Relaxed structures from a DFT study of Sr on Si's site in SiC (F-43m)

They can include metastable forms and reference structures, such as a clean host or a free molecule. Learned potentials proposed many of the starting structures, and made any amorphous part.

A periodic cell (C72Si71Sr, charge -1, atomic moments summing to 0.7 μB), relaxed in r2SCAN:
144
Lattice="-8.7134 -6.535 6.535 -8.7134 -6.535 -6.535 8.7134 -6.535 6.535" pbc="T T T"
Si -6.512 -6.5 -4.33
C -7.63 -7.619 -3.271
C -5.407 -5.438 -3.223
Si -10.898 -8.724 -2.175
Si -6.551 -8.701 -2.185
Si -4.347 -6.522 -2.161
C -11.991 -9.803 -1.087
C -7.623 -9.806 -1.087
C -3.33 -9.736 -1.113
C -9.8 -7.629 -1.092
C -5.468 -7.604 -1.09
C -3.256 -5.445 -1.077
Si -10.904 -10.892 -0.002
Si -6.534 -10.891 -0.003
Si -2.266 -10.801 -0.006
Si -8.716 -8.717 -0.003
Si -4.388 -8.677 -0.002
Si -0.005 -8.711 -0.005
Si -6.558 -6.529 -0.003
Si -2.166 -6.529 -0.001
Si -4.376 -4.374 0.003
Si -0.002 -4.346 0
Si -2.206 -2.216 0.045
C -11.993 -11.975 1.086
C -7.623 -11.992 1.074
C -3.26 -11.981 1.082
C -9.809 -9.806 1.083
C -5.443 -9.803 1.082
C -1.088 -9.805 1.081
C -7.634 -7.626 1.089
C -3.256 -7.619 1.074
C 1.078 -7.623 1.091
C -5.465 -5.457 1.085
C -1.087 -5.442 1.094
C -3.317 -3.312 1.094
C 1.083 -3.265 1.085
C 1.294 -11.779 1.297
C -1.29 -1.297 1.297
Si -10.905 -13.06 2.17
Si -6.529 -13.067 2.172
Si -2.206 -13.114 2.216
Si -13.07 -10.88 2.188
Si -8.716 -10.911 2.154
Si -4.353 -10.892 2.177
Si 0.041 -10.864 2.215
Si -10.888 -8.711 2.177
Si -6.535 -8.721 2.171
Si -2.176 -8.711 2.176
Si 2.179 -8.705 2.185
Si -4.344 -6.535 2.158
Si -0.004 -6.531 2.182
Si -2.186 -4.359 2.189
Si 2.163 -4.35 2.167
Si -0.035 -2.204 2.205
C -7.629 -9.847 3.216
C -5.406 -7.628 3.216
C -7.623 -14.153 3.258
C -3.316 -14.163 3.313
C -11.995 -14.146 3.258
C -9.81 -11.981 3.258
C -5.442 -11.983 3.262
C -1.089 -11.982 3.263
C -11.973 -9.795 3.271
C -3.26 -9.806 3.26
C 1.084 -9.75 3.312
C -9.802 -7.616 3.273
C -1.097 -7.617 3.271
C 3.27 -7.617 3.268
C -3.278 -5.447 3.268
C 1.09 -5.448 3.271
C -1.088 -3.312 3.313
C 3.247 -3.255 3.256
Si -8.72 -17.337 4.269
Si -10.907 -15.218 4.337
Si -8.716 -13.064 4.345
Si -0.002 -13.069 4.346
Si -6.531 -10.893 4.344
Si -8.673 -8.752 4.33
Si -4.357 -8.723 4.345
Si -6.5 -6.58 4.329
Si 4.327 -4.336 4.337
Si -6.539 -15.246 4.359
Si -4.375 -13.073 4.375
Si -10.887 -10.885 4.362
Si -2.174 -10.897 4.35
Si 2.181 -10.879 4.358
Si -0.004 -8.689 4.375
Si 4.36 -8.711 4.357
Si -2.191 -6.532 4.358
Si 2.18 -6.532 4.356
Si -4.369 -4.36 4.361
Si -0.005 -4.375 4.375
C -10.144 -18.174 5.105
C -7.418 -7.834 5.246
C -7.633 -16.341 5.447
C -9.802 -14.154 5.435
C -7.633 -11.977 5.435
C -3.255 -11.994 5.446
C 1.08 -11.97 5.442
C -9.803 -9.797 5.448
C -5.406 -9.847 5.438
C -1.097 -9.793 5.446
C 3.271 -9.796 5.448
C -3.28 -7.622 5.44
C 5.453 -7.616 5.446
C -5.457 -5.446 5.447
C 3.269 -5.44 5.44
C -5.464 -14.155 5.458
C 1.09 -7.609 5.456
C -1.097 -5.455 5.455
Si -4.343 -15.227 6.537
Si -6.557 -13.067 6.529
Si -2.165 -13.069 6.53
Si -4.347 -10.909 6.523
Si -0.003 -10.88 6.529
Si -6.511 -8.741 6.502
Si -2.193 -8.705 6.525
Si 2.185 -8.706 6.532
Si -4.374 -6.534 6.534
Si -0.004 -6.53 6.53
Si 4.361 -6.53 6.531
Si -6.5 -17.398 6.579
C -5.405 -16.286 7.628
C -3.254 -14.143 7.621
C -5.467 -11.98 7.606
C -1.087 -11.97 7.621
C -3.281 -9.793 7.611
C 1.09 -9.792 7.618
C -5.455 -7.62 7.62
C -1.101 -7.606 7.605
C 3.274 -7.621 7.622
Si -4.388 -13.068 8.678
Si -0.005 -13.065 8.713
Si -2.193 -10.872 8.684
Si 2.173 -10.893 8.712
Si -4.374 -8.703 8.703
Si -0.001 -8.676 8.677
Si 4.349 -8.721 8.722
C -3.33 -11.957 9.738
C -1.107 -9.737 9.737
C 1.08 -11.982 9.808
C 3.254 -9.806 9.806
Si -2.266 -13.062 10.803
Sr -0.115 -12.955 12.954

A periodic cell (C72Si71Sr, charge +1, atomic moments summing to 1.9 μB), relaxed in r2SCAN:
144
Lattice="-8.7134 -6.535 6.535 -8.7134 -6.535 -6.535 8.7134 -6.535 6.535" pbc="T T T"
Si -6.46 -6.532 -4.28
C -7.628 -7.62 -3.273
C -5.401 -5.427 -3.22
Si -10.902 -8.723 -2.161
Si -6.532 -8.717 -2.172
Si -4.335 -6.536 -2.155
C -11.992 -9.806 -1.084
C -7.622 -9.807 -1.088
C -3.302 -9.763 -1.096
C -9.8 -7.629 -1.093
C -5.459 -7.61 -1.089
C -3.255 -5.443 -1.078
Si -10.899 -10.894 0
Si -6.529 -10.896 -0.003
Si -2.206 -10.862 -0.036
Si -8.715 -8.72 -0.002
Si -4.369 -8.698 -0.008
Si -0.001 -8.709 -0.002
Si -6.551 -6.534 -0.003
Si -2.166 -6.536 -0.003
Si -4.38 -4.377 -0.003
Si -0.003 -4.362 -0.003
Si -2.257 -2.242 -0.011
Sr 0.091 -0.09 0.089
C -11.99 -11.979 1.089
C -7.621 -11.99 1.076
C -3.266 -11.979 1.084
C -9.808 -9.806 1.083
C -5.441 -9.804 1.079
C -1.091 -9.799 1.084
C -7.63 -7.629 1.086
C -3.259 -7.621 1.074
C 1.083 -7.621 1.093
C -5.462 -5.455 1.086
C -1.087 -5.443 1.094
C -3.312 -3.311 1.105
C 1.084 -3.263 1.085
C 1.365 -11.696 1.367
C -1.373 -1.367 1.367
Si -8.72 -10.916 2.149
Si -10.898 -13.07 2.173
Si -6.533 -13.072 2.173
Si -2.256 -13.059 2.241
Si -13.054 -10.878 2.186
Si -4.357 -10.889 2.172
Si -0.012 -10.812 2.241
Si -10.892 -8.708 2.172
Si -6.531 -8.724 2.154
Si -2.18 -8.707 2.172
Si 2.183 -8.69 2.188
Si -4.342 -6.534 2.151
Si -0.002 -6.534 2.184
Si -2.189 -4.375 2.188
Si 2.181 -4.364 2.182
Si -0.002 -2.255 2.255
C -7.616 -9.847 3.219
C -5.407 -7.64 3.219
C -11.987 -14.154 3.264
C -7.625 -14.154 3.259
C -3.312 -14.175 3.31
C -9.807 -11.982 3.26
C -5.441 -11.986 3.26
C -1.087 -11.982 3.259
C -11.973 -9.793 3.271
C -3.259 -9.806 3.258
C 1.097 -9.754 3.311
C -9.804 -7.62 3.265
C -1.096 -7.619 3.27
C 3.272 -7.614 3.269
C -3.279 -5.452 3.27
C 1.09 -5.447 3.272
C -1.103 -3.316 3.315
C 3.259 -3.263 3.263
Si -10.895 -15.244 4.347
Si -8.716 -13.071 4.347
Si -6.531 -10.91 4.341
Si -8.725 -8.778 4.276
Si -4.342 -8.722 4.342
Si -6.475 -6.526 4.276
Si 4.354 -4.35 4.35
Si -6.545 -15.243 4.353
Si -4.379 -13.069 4.377
Si -0.003 -13.068 4.361
Si -10.894 -10.895 4.35
Si -2.181 -10.886 4.359
Si 2.182 -10.877 4.374
Si -0.007 -8.684 4.38
Si 4.357 -8.707 4.353
Si -2.187 -6.535 4.359
Si 2.185 -6.531 4.36
Si -4.362 -4.351 4.351
Si 0.002 -4.384 4.384
C -7.349 -7.903 5.16
C -7.63 -16.336 5.444
C -9.799 -14.158 5.439
C -7.631 -11.978 5.438
C -3.255 -11.993 5.443
C 1.082 -11.973 5.442
C -5.401 -9.851 5.426
C -9.801 -9.796 5.447
C -1.095 -9.796 5.446
C -3.277 -7.625 5.443
C 5.448 -7.62 5.444
C -5.459 -5.448 5.447
C 3.273 -5.444 5.444
C -5.461 -14.157 5.454
C 3.272 -9.795 5.45
C 1.092 -7.612 5.454
C -1.097 -5.456 5.456
Si -6.474 -17.346 6.525
Si -4.34 -15.222 6.534
Si -6.55 -13.068 6.534
Si -2.166 -13.069 6.535
Si -4.335 -10.916 6.536
Si -0.004 -10.883 6.535
Si -6.46 -8.791 6.532
Si -2.186 -8.709 6.535
Si 2.18 -8.708 6.535
Si -4.357 -6.533 6.532
Si -0.003 -6.535 6.535
Si 4.356 -6.534 6.534
C -5.407 -16.29 7.64
C -3.258 -14.145 7.621
C -5.459 -11.981 7.611
C -1.086 -11.975 7.623
C -3.274 -9.8 7.618
C 1.088 -9.794 7.617
C -5.455 -7.621 7.62
C -1.096 -7.614 7.612
C 3.27 -7.625 7.624
Si -4.369 -13.063 8.698
Si -0.002 -13.07 8.709
Si -2.182 -10.883 8.708
Si 2.167 -10.888 8.707
Si -4.354 -8.718 8.717
Si -0.004 -8.695 8.694
Si 4.335 -8.722 8.721
C -3.303 -11.975 9.764
C 1.083 -11.98 9.8
C -1.089 -9.764 9.763
C 3.252 -9.806 9.805
Si -2.206 -13.035 10.862
Si -0.035 -10.863 10.862
C -1.259 -11.811 11.811

A periodic cell (C36Si35Sr, charge +1, atomic moments summing to 1.9 μB), relaxed in r2SCAN with forces of up to 0.12 eV/Å left:
72
Lattice="0 -4.3567 8.7134 8.7134 0 4.3567 -4.3567 8.7134 0" pbc="T T T"
C -1.081 3.256 1.094
C 1.371 1.357 1.375
Si -2.19 4.349 2.191
Si 2.18 4.373 2.198
Si -0.002 6.526 2.19
Si 2.246 -0.019 2.259
Si -0.007 2.236 2.253
C 1.089 -1.098 3.267
C -1.085 1.085 3.251
C 3.31 1.1 3.314
C 1.11 3.3 3.307
C -1.094 5.437 3.269
C 3.256 5.461 3.283
C 1.084 7.622 3.28
Si 0.007 0.013 4.332
Si 4.376 0 4.385
Si 2.192 2.184 4.377
Si 6.461 2.246 4.374
Si 0.001 4.359 4.36
Si 4.335 4.379 4.365
Si -2.177 6.532 4.356
Si 2.15 6.513 4.401
C 3.266 -1.097 5.449
C 1.097 1.08 5.438
C -1.055 3.234 5.401
C 5.458 1.088 5.463
C 3.267 3.275 5.46
C -3.275 5.431 5.452
C 1.051 5.415 5.459
C 5.443 5.44 5.453
C 3.11 7.453 5.617
Si -0.002 -2.109 6.453
Si 2.185 0.001 6.529
Si 0.014 2.156 6.527
Si 4.352 2.18 6.545
Si -2.111 4.346 6.458
Si -0.003 6.53 6.534
Si 6.514 -0.041 6.56
Si 2.168 4.352 6.55
Si 4.326 6.504 6.566
C -2.995 2.979 7.353
C 1.094 -1.111 7.624
C 5.4 -1.1 7.647
C -1.049 1.036 7.613
C 3.262 1.087 7.628
C 1.073 3.255 7.627
C 5.445 3.257 7.636
C -1.115 5.435 7.621
C 3.262 5.403 7.664
Sr 0.082 -4.256 8.611
Si 6.516 -2.186 8.697
Si 2.254 -2.109 8.715
Si 0.019 -0.022 8.721
Si 4.354 -0.002 8.706
Si -2.12 2.096 8.727
Si 2.167 2.168 8.715
Si 6.54 2.162 8.7
Si -0.025 4.345 8.697
Si 4.345 4.336 8.727
C 7.609 -1.054 9.747
C 5.388 -3.261 9.768
C 3.297 -1.04 9.828
C 1.086 1.082 9.812
C 5.456 1.059 9.764
C -1.101 3.26 9.801
C 3.258 3.257 9.825
Si 4.339 2.102 10.838
Si 2.094 4.345 10.835
Si 4.355 -2.164 10.903
Si 6.534 -0.001 10.877
C 7.333 -2.986 11.701
C 5.41 -1.042 11.976

A periodic cell (C36Si35Sr, charge +2, net moment 2 μB), relaxed in HSE06:
72
Lattice="0 -4.3567 8.7134 8.7134 0 4.3567 -4.3567 8.7134 0" pbc="T T T"
C -1.082 3.266 1.085
C 1.353 1.338 1.344
Si 2.256 -0.013 2.248
Si -0.004 2.249 2.239
Si -2.177 4.356 2.189
Si 2.179 4.373 2.183
Si 0.002 6.524 2.178
C -1.078 1.096 3.246
C 1.096 -1.089 3.264
C 3.313 1.103 3.309
C 1.115 3.303 3.298
C -1.086 5.443 3.268
C 3.263 5.465 3.278
C 1.092 7.627 3.273
Si 0.012 0.022 4.335
Si -2.174 2.18 4.341
Si 4.375 0.001 4.38
Si 2.195 2.188 4.373
Si 6.465 2.258 4.367
Si 0 4.356 4.355
Si 4.336 4.378 4.367
Si -2.165 6.535 4.357
Si 2.108 6.472 4.354
C 3.272 -1.091 5.444
C 1.101 1.086 5.435
C -1.059 3.242 5.409
C -3.27 5.439 5.444
C 5.461 1.094 5.453
C 3.271 3.277 5.457
C 1.054 5.413 5.468
C 5.447 5.448 5.45
C 3.018 7.364 5.712
Si 0.013 -2.106 6.454
Si 2.188 0.005 6.524
Si 0.016 2.163 6.525
Si 4.353 2.189 6.543
Si 2.17 4.34 6.549
Si -2.116 4.36 6.462
Si -0.014 6.531 6.533
Si 6.473 0.014 6.604
Si 4.372 6.464 6.612
C -3.01 3.005 7.375
C 1.099 -1.105 7.616
C 5.403 -1.105 7.644
C -1.048 1.044 7.608
C 3.264 1.092 7.62
C 1.079 3.255 7.626
C 5.448 3.268 7.626
C -1.108 5.435 7.617
C 3.253 5.403 7.668
Si 6.519 -2.181 8.708
Si 2.247 -2.117 8.696
Si 0.024 -0.018 8.711
Si 4.348 0.009 8.704
Si -2.107 2.102 8.726
Si 2.169 2.17 8.708
Si -0.021 4.346 8.69
Si 4.357 4.333 8.73
C 7.614 -1.052 9.747
C 5.392 -3.257 9.765
C 3.289 -1.046 9.817
C 1.089 1.084 9.803
C 5.459 1.068 9.759
C -1.091 3.262 9.801
C 3.262 3.258 9.816
Si 4.343 2.111 10.83
Si 2.099 4.346 10.819
Si 4.353 -2.161 10.895
Si 6.538 0.006 10.874
C 7.349 -2.992 11.702
C 5.41 -1.036 11.97
Sr 8.688 -4.34 13.051

A periodic cell (C36Si35Sr, charge +1, net moment 1 μB), relaxed in HSE06:
72
Lattice="0 -4.3567 8.7134 8.7134 0 4.3567 -4.3567 8.7134 0" pbc="T T T"
Sr -4.259 8.611 0.101
C -1.088 3.276 1.078
C 1.369 1.376 1.36
Si -0.011 2.264 2.229
Si -2.179 4.358 2.174
Si 0 6.538 2.174
Si 2.261 0.003 2.253
C -1.079 1.098 3.236
C 1.088 -1.08 3.252
C 3.316 1.113 3.313
C 1.111 3.314 3.296
C -1.095 5.452 3.26
C 3.259 5.474 3.278
C 1.082 7.633 3.267
Si 0.001 0.019 4.337
Si 6.515 2.21 4.318
Si -0.009 4.364 4.348
Si 2.094 6.483 4.347
Si 4.379 0.005 4.381
Si 2.192 2.196 4.369
Si 4.34 4.376 4.355
Si -2.181 6.538 4.355
C 3.265 -1.087 5.439
C 1.098 1.092 5.426
C -1.062 3.245 5.398
C -3.277 5.444 5.433
C 5.438 5.458 5.443
C 5.456 1.102 5.45
C 3.266 3.287 5.454
C 1.042 5.416 5.465
C 2.983 7.349 5.726
Si -2.129 4.367 6.448
Si -0.035 -2.155 6.501
Si 4.332 -2.179 6.533
Si 2.176 0.005 6.521
Si 0.012 2.166 6.517
Si 4.353 2.191 6.531
Si 2.161 4.345 6.546
Si 6.461 0.019 6.596
Si 4.355 6.458 6.618
C -2.995 2.989 7.339
C 1.097 -1.098 7.608
C 5.395 -1.104 7.645
C -1.044 1.041 7.599
C 3.257 1.099 7.613
C 1.069 3.259 7.621
C 5.445 3.272 7.618
C -1.12 5.435 7.613
C 3.244 5.399 7.671
Si 6.513 -2.181 8.72
Si 2.241 -2.104 8.689
Si 0.026 -0.021 8.707
Si 4.343 0.014 8.698
Si -2.102 2.096 8.71
Si 2.167 2.182 8.707
Si 6.537 2.18 8.687
Si 4.352 4.331 8.733
Si -0.02 4.358 8.694
C 7.623 -1.057 9.748
C 5.392 -3.267 9.77
C 3.291 -1.038 9.817
C 1.085 1.093 9.799
C 5.459 1.067 9.751
C -1.103 3.269 9.792
C 3.254 3.261 9.811
Si 4.336 2.117 10.817
Si 4.366 -2.156 10.894
Si 2.179 0.026 10.893
Si 6.538 -0.007 10.869
Si 2.147 4.394 10.869
C 7.464 -3.105 11.815
C 5.417 -1.037 11.979

A periodic cell (C36Si35Sr), relaxed in HSE06 with forces of up to 0.11 eV/Å left:
72
Lattice="0 -4.3567 8.7134 8.7134 0 4.3567 -4.3567 8.7134 0" pbc="T T T"
C -1.094 3.264 1.086
C 1.389 1.389 1.399
Si -0.018 2.253 2.244
Si -2.193 4.355 2.181
Si 2.177 4.383 2.194
Si -0.002 6.535 2.189
Si 2.253 -0.006 2.268
C -1.088 1.094 3.243
C 1.083 -1.087 3.264
C 3.316 1.107 3.32
C 1.106 3.309 3.303
C -1.101 5.445 3.266
C 3.249 5.469 3.284
C 1.077 7.627 3.273
Si -0.005 0.019 4.332
Si 6.494 2.205 4.321
Si 4.381 0 4.386
Si 2.192 2.192 4.376
Si -0.001 4.367 4.355
Si 4.333 4.382 4.36
Si -2.191 6.534 4.357
Si 2.143 6.53 4.401
C 3.259 -1.094 5.445
C 1.095 1.086 5.435
C -1.057 3.239 5.392
C -3.285 5.435 5.448
C 5.451 1.093 5.459
C 3.263 3.282 5.459
C 1.043 5.419 5.458
C 5.434 5.45 5.451
C 3.097 7.457 5.617
Si -2.119 4.349 6.441
Si -0.06 -2.148 6.491
Si 2.174 -0.004 6.527
Si 6.51 -0.036 6.547
Si 0.01 2.162 6.523
Si 4.353 2.181 6.534
Si 2.163 4.357 6.547
Si -0.016 6.531 6.533
Si 4.307 6.509 6.567
C -2.975 2.949 7.323
C 1.09 -1.113 7.62
C 5.393 -1.099 7.64
C -1.043 1.032 7.609
C 3.25 1.094 7.62
C 1.069 3.259 7.622
C 5.439 3.263 7.627
C -1.129 5.428 7.618
C 3.256 5.402 7.668
Si 6.509 -2.183 8.704
Si 2.252 -2.098 8.711
Si 0.019 -0.031 8.717
Si 4.351 0.005 8.695
Si -2.111 2.083 8.721
Si 2.162 2.179 8.714
Si 6.535 2.168 8.689
Si 4.341 4.333 8.729
Sr -4.151 4.38 8.687
Si -0.027 4.352 8.696
C 7.616 -1.052 9.743
C 5.382 -3.269 9.761
C 3.295 -1.029 9.822
C 1.079 1.087 9.805
C 5.454 1.06 9.752
C -1.108 3.264 9.797
C 3.251 3.257 9.819
Si 4.329 2.103 10.826
Si 4.364 -2.158 10.897
Si 6.532 -0.01 10.873
Si 2.127 4.393 10.871
C 7.416 -3.082 11.791
C 5.406 -1.034 11.985

A periodic cell (C36Si35Sr, charge -1, net moment 1 μB), relaxed in HSE06:
72
Lattice="0 -4.3567 8.7134 8.7134 0 4.3567 -4.3567 8.7134 0" pbc="T T T"
C -1.071 3.254 1.086
C 1.31 1.27 1.299
Si 2.22 0.02 2.21
Si 0.062 2.205 2.212
Si -2.171 4.353 2.182
Si 2.192 4.37 2.198
Si 0.004 6.529 2.183
C -1.069 1.097 3.242
C 1.104 -1.096 3.272
C 3.322 1.087 3.319
C 1.11 3.309 3.306
C -1.082 5.439 3.272
C 3.262 5.464 3.286
C 1.103 7.624 3.283
Si 0.018 0.025 4.316
Si -2.158 2.167 4.343
Si 4.384 0.001 4.381
Si 2.2 2.185 4.365
Si 6.455 2.272 4.358
Si 0.007 4.349 4.364
Si 4.335 4.395 4.373
Si -2.171 6.529 4.358
Si 2.154 6.498 4.418
C 3.278 -1.098 5.45
C 1.107 1.082 5.44
C -1.055 3.245 5.405
C 5.477 1.086 5.458
C 3.276 3.272 5.463
C -3.268 5.429 5.454
C 1.046 5.406 5.468
C 5.455 5.438 5.459
C 3.09 7.41 5.663
Si 0.005 -2.097 6.439
Si 2.189 -0.009 6.533
Si 0.007 2.159 6.528
Si 4.367 2.179 6.544
Si -2.149 4.296 6.511
Si -0.013 6.517 6.547
Si 6.526 -0.047 6.577
Si 2.173 4.349 6.556
Si 4.34 6.502 6.574
C -3.065 3.055 7.449
C 1.105 -1.119 7.623
C 5.395 -1.098 7.644
C -1.04 1.036 7.625
C 3.267 1.089 7.622
C 1.083 3.25 7.63
C 5.455 3.261 7.632
C -1.114 5.428 7.617
C 3.271 5.393 7.678
Si 6.518 -2.181 8.692
Si 0.026 -0.026 8.709
Si 4.357 0.001 8.712
Si -2.148 2.14 8.693
Si 2.178 2.168 8.721
Si -0.04 4.34 8.688
Si 4.356 4.33 8.738
Si 2.223 -2.166 8.757
C 5.377 -3.258 9.749
C 7.615 -1.037 9.731
C 5.455 1.065 9.748
C 3.292 -1.036 9.808
C 1.095 1.079 9.809
C -1.084 3.253 9.808
C 3.27 3.25 9.83
Si 2.087 4.353 10.808
Si 4.338 -2.159 10.893
Si 6.538 0.021 10.872
Si 4.403 2.135 10.881
C 7.283 -2.926 11.634
C 5.395 -1.021 11.969
Sr 8.588 -4.235 12.958

A periodic cell (C36Si35Sr, charge -2), relaxed in HSE06 with forces of up to 0.10 eV/Å left:
72
Lattice="0 -4.3567 8.7134 8.7134 0 4.3567 -4.3567 8.7134 0" pbc="T T T"
C -1.076 3.262 1.08
C 1.338 1.32 1.328
Si 2.228 0.041 2.219
Si 0.058 2.226 2.207
Si -2.174 4.356 2.169
Si 2.191 4.379 2.196
Si 0.001 6.545 2.181
C -1.067 1.101 3.231
C 1.095 -1.086 3.261
C 3.329 1.096 3.326
C 1.106 3.325 3.31
C -1.09 5.447 3.263
C 3.257 5.474 3.285
C 1.095 7.63 3.279
Si 0.009 0.026 4.318
Si -2.161 2.166 4.332
Si 6.497 2.229 4.307
Si 4.388 0.004 4.385
Si 2.196 2.192 4.362
Si 0 4.358 4.359
Si 4.333 4.395 4.362
Si -2.184 6.532 4.355
Si 2.135 6.504 4.414
C 3.268 -1.094 5.446
C 1.103 1.089 5.437
C -1.054 3.245 5.389
C -3.275 5.433 5.444
C 5.444 5.449 5.449
C 5.474 1.089 5.457
C 3.271 3.277 5.46
C 1.031 5.405 5.468
C 3.045 7.386 5.686
Si -0.044 -2.138 6.48
Si 2.178 -0.01 6.533
Si 0.002 2.163 6.524
Si 4.367 2.178 6.534
Si -2.155 4.299 6.489
Si -0.025 6.519 6.547
Si 6.511 -0.046 6.575
Si 2.167 4.353 6.551
Si 4.32 6.495 6.58
C -3.037 3.026 7.401
C 1.102 -1.117 7.621
C 5.385 -1.101 7.648
C -1.033 1.029 7.619
C 3.259 1.095 7.618
C 1.078 3.254 7.625
C 5.453 3.263 7.621
C -1.126 5.426 7.613
C 3.265 5.386 7.682
Si 6.515 -2.18 8.705
Si 0.029 -0.029 8.709
Si 4.352 0.003 8.707
Si -2.141 2.133 8.674
Si 2.177 2.18 8.723
Si 4.354 4.325 8.741
Si -0.04 4.35 8.688
Si 2.224 -2.148 8.756
C 5.375 -3.269 9.747
C 7.625 -1.036 9.729
C 5.457 1.057 9.735
C 3.298 -1.025 9.811
C 1.091 1.089 9.808
C -1.096 3.263 9.798
C 3.268 3.251 9.829
Si 2.128 4.401 10.849
Si 4.353 -2.156 10.892
Si 6.537 0.007 10.869
Si 4.402 2.133 10.864
C 7.374 -3.017 11.724
C 5.395 -1.019 11.981
Sr 8.7 -4.341 13.06

A periodic cell (C36Si35Sr, charge +2, net moment 4 μB), relaxed in HSE06:
72
Lattice="0 -4.3567 8.7134 8.7134 0 4.3567 -4.3567 8.7134 0" pbc="T T T"
C -1.085 3.267 1.086
C 1.354 1.347 1.345
Si 2.256 -0.011 2.247
Si -0.005 2.251 2.24
Si -2.178 4.357 2.19
Si 0.002 6.523 2.176
C -1.081 1.098 3.249
C 1.094 -1.087 3.263
C 3.313 1.102 3.309
C 1.113 3.303 3.3
C -1.087 5.444 3.266
C 3.26 5.461 3.275
C 1.09 7.626 3.271
Si 0.011 0.023 4.334
Si 4.378 0.001 4.379
Si 2.193 2.186 4.372
Si 6.468 2.255 4.368
Si -0.001 4.357 4.355
Si 4.335 4.378 4.367
Si -2.165 6.536 4.355
Si 2.108 6.474 4.352
C 3.272 -1.089 5.442
C 1.098 1.087 5.437
C -1.059 3.244 5.409
C -3.268 5.441 5.443
C 5.445 5.449 5.448
C 5.459 1.096 5.455
C 3.269 3.275 5.455
C 1.054 5.413 5.465
C 3.011 7.365 5.711
Si 4.346 -2.178 6.53
Si 0.013 -2.11 6.457
Si 2.188 0.006 6.522
Si 0.013 2.165 6.527
Si 4.352 2.19 6.544
Si 2.172 4.343 6.548
Si -2.116 4.361 6.462
Si 6.472 0.016 6.603
Si 4.37 6.466 6.611
C -3.009 3.004 7.367
C 1.1 -1.103 7.615
C 5.405 -1.105 7.646
C -1.048 1.043 7.61
C 3.262 1.093 7.62
C 1.08 3.258 7.623
C 5.447 3.269 7.627
C -1.105 5.439 7.614
C 3.256 5.403 7.668
Si 6.522 -2.181 8.709
Si 2.248 -2.115 8.695
Si 0.023 -0.022 8.711
Si 4.348 0.009 8.702
Si -2.108 2.103 8.724
Si 2.166 2.17 8.707
Si 6.535 2.182 8.701
Si -0.021 4.346 8.689
Si 4.357 4.333 8.733
C 5.395 -3.259 9.764
C 7.615 -1.052 9.75
C 3.293 -1.047 9.816
C 1.087 1.083 9.801
C 5.458 1.065 9.761
C -1.092 3.263 9.8
C 3.26 3.257 9.814
Si 4.341 2.111 10.829
Si 2.102 4.344 10.822
Si 4.354 -2.164 10.894
Si 2.177 0.013 10.893
Si 6.538 0.003 10.877
C 7.357 -3.002 11.712
C 5.409 -1.039 11.971
Sr 8.704 -4.353 13.063

A periodic cell (C36Si35Sr, charge +2, net moment 2 μB), relaxed in DD-RSH-CAM:
72
Lattice="0 -4.3567 8.7134 8.7134 0 4.3567 -4.3567 8.7134 0" pbc="T T T"
C -1.082 3.266 1.084
C 1.353 1.338 1.344
Si 2.256 -0.013 2.248
Si -0.004 2.249 2.239
Si -2.177 4.356 2.189
Si 2.179 4.373 2.182
Si 0.002 6.524 2.178
C -1.078 1.096 3.246
C 1.095 -1.089 3.263
C 3.313 1.103 3.309
C 1.115 3.302 3.298
C -1.086 5.443 3.268
C 3.263 5.465 3.278
C 1.092 7.628 3.273
Si 0.012 0.022 4.335
Si -2.174 2.18 4.341
Si 4.375 0.001 4.38
Si 2.195 2.187 4.373
Si 6.465 2.258 4.367
Si 0 4.356 4.355
Si 4.336 4.378 4.367
Si -2.165 6.535 4.357
Si 2.108 6.472 4.354
C 3.272 -1.091 5.444
C 1.101 1.086 5.435
C -1.059 3.242 5.409
C -3.27 5.439 5.444
C 5.447 5.448 5.45
C 5.461 1.094 5.453
C 3.271 3.277 5.457
C 1.054 5.413 5.467
C 3.018 7.365 5.711
Si 4.343 -2.182 6.533
Si 0.013 -2.106 6.454
Si 2.188 0.005 6.524
Si 0.016 2.163 6.525
Si 4.353 2.189 6.543
Si 2.17 4.34 6.549
Si -2.116 4.36 6.462
Si 6.473 0.014 6.604
Si 4.372 6.464 6.612
C -3.011 3.006 7.375
C 1.099 -1.105 7.617
C 5.403 -1.105 7.644
C -1.048 1.044 7.608
C 3.264 1.092 7.62
C 1.079 3.256 7.625
C 5.448 3.268 7.626
C -1.108 5.435 7.617
C 3.253 5.403 7.668
Si 6.519 -2.181 8.707
Si 2.247 -2.117 8.696
Si 0.024 -0.018 8.711
Si 4.348 0.008 8.704
Si -2.107 2.102 8.726
Si 2.169 2.17 8.708
Si -0.02 4.346 8.69
Si 4.356 4.333 8.73
C 7.613 -1.052 9.747
C 5.392 -3.257 9.764
C 3.289 -1.046 9.817
C 1.089 1.084 9.803
C 5.459 1.068 9.759
C -1.091 3.262 9.801
C 3.262 3.258 9.816
Si 4.343 2.111 10.83
Si 2.099 4.346 10.819
Si 4.353 -2.161 10.895
Si 6.538 0.006 10.874
C 7.349 -2.992 11.703
C 5.41 -1.036 11.97
Sr 8.688 -4.34 13.051
